DFT results

With DFT-PBEsol, we obtain for Zr2Fe2GeSb (I-42d) (spins ferromagnetic) a calculated band gap Eg of 0.00 eV.
Calculations on beta-manganese pyrovanadate with WC+U yield a calculated band gap Eg of 1.78 eV. As measured, it has a band gap of 1.75 eV (beta, monoclinic thortveitite-like, powder, UV-vis diffuse reflectance).
With DFT-HSE06, we obtain for Ti4NiRh (P4/mmm) a calculated band gap Eg of 0.00 eV.
Calculations on PbSiP2 (P3m1) (on the lattice of PbSiAs2) with DFT (LDA) yield a calculated band gap Eg of 0.00 eV.
Calculations on C6H5I2N (P212121) (-1% biaxial strain in the (010) plane) with r2SCAN+D3(BJ) yield a calculated band gap Eg of 3.02 eV.
With DFT-r2SCAN, we obtain for ordered In₀.₂₅Al₀.₇₅Sb (Fmmm) a calculated band gap Eg of 0.00 eV.
Calculations on GaCuMg₂Se₄ (C2) with DFT-HSE06 yield a calculated band gap Eg of 2.23 eV.
Calculations on Ag2HgSiSeTe3 (Cm) with DFT-HSE06 yield a calculated band gap Eg of 0.84 eV.
Calculations on Au₄Lu (C2/m) with WC yield a calculated band gap Eg of 0.00 eV.
Calculations on GaY₃Mg₂ (P-3m1) with DFT-HSE06 yield a calculated band gap Eg of 0.00 eV.
With mTASK, we obtain for Sn₇Se₆Te (C2/m) (remark: doubtful: the gap is so narrow that the bands may be crossed or inverted) a calculated band gap Eg of 0.10 eV.
With vdW-DF-cx, we obtain for rhombohedral bismuth ferrite a calculated band gap Eg of 0.88 eV.
Calculations on barium chromate (I4₁/a) (pressure: 10 GPa) with WC yield a calculated band gap Eg of 2.69 eV. Measurements on BaCrO4 (Pnma) at ambient pressure find a band gap of 2.6 eV.
Calculations on ordered AlSb₀.₈₇₅As₀.₁₂₅ (Fmm2) with PBEsol+D3 yield a calculated band gap Eg of 1.05 eV.
With LC-ωPBE, we obtain for OsLiCl₆ (R-3) a calculated band gap Eg of 7.17 eV.
With DFT-r2SCAN, we obtain for Ir₂FeCr (Pmmm) (remark: doubtful: it relaxed to a cell whose proportions differ from the given one's by over 8%) a calculated band gap Eg of 0.00 eV.
Calculations on CuFeSi (P6₃/mmc) with PBEsol+SOC (remark: not the ground state) yield a calculated band gap Eg of 0.00 eV.
Calculations on ZrCdN₂ (I4₁/amd) with DD-RSH-CAM yield a calculated band gap Eg of 1.40 eV.
Calculations on Zn5Ir6Al (Immm) (+2% uniaxial strain along [100], other dimensions held) with r2SCAN+D3(BJ)-ATM yield a calculated band gap Eg of 0.00 eV.
Calculations on ordered Y₂Hf₁.₅Zr₁.₅O₉ (Cm) with DFT-HSE06 yield a calculated band gap Eg of 4.49 eV.
With DFT-r2SCAN, we obtain for CdPtAu6 (I4/mmm) a calculated band gap Eg of 0.00 eV.
Calculations on PbCu₂SeS₂ (Cc) with DFT (LDA) yield a calculated band gap Eg of 0.00 eV.
With DFT-HSE06, we obtain for Ba3Sr3Ir3Al2Ga (Cm) a calculated band gap Eg of 0.00 eV.
With PBEsol+DMFT, we obtain for V2Al (I4/mcm) a calculated band gap Eg of 0.00 eV.
Calculations on GaSiO₃ (P-31m) (under +1.5% shear between [1-100] and [0001]) with DFT (LDA) yield a calculated band gap Eg of 3.79 eV.
With DFT-PBEsol, we obtain for AlCo₃Mn₂ (Cmmm) (uniaxially strained by -0.5% along [001]) a calculated band gap Eg of 0.00 eV.
Calculations on Mg2PtPd3 (Cmmm) (+2.25% biaxial strain in the (001) plane, other dimensions held) with DFT-HSE06 yield a calculated band gap Eg of 0.00 eV.
Calculations on ordered LaSc₃Sb₀.₅As₃.₅ (Imm2) with DFT-HSE06 yield a calculated band gap Eg of 0.00 eV.
With HSE12s, we obtain for AlMn₂CrB₄ (Pmmm) a calculated band gap Eg of 0.00 eV.
Calculations on RbGeBiI6 (P312) with B1WC yield a calculated band gap Eg of 3.19 eV.
With DFT-r2SCAN, we obtain for tin (Cmcm) (-3% equibiaxial strain in (001)) a calculated band gap Eg of 0.00 eV. When unstrained Sn (α) is measured, the band gap is 0.0 eV (0 K, direct).
Calculations on ordered VSe₀.₂₅Te₁.₇₅ (P3m1) (constrained to the Mo₄SeTe₇ lattice) with rev-vdW-DF2 yield a calculated band gap Eg of 0.00 eV.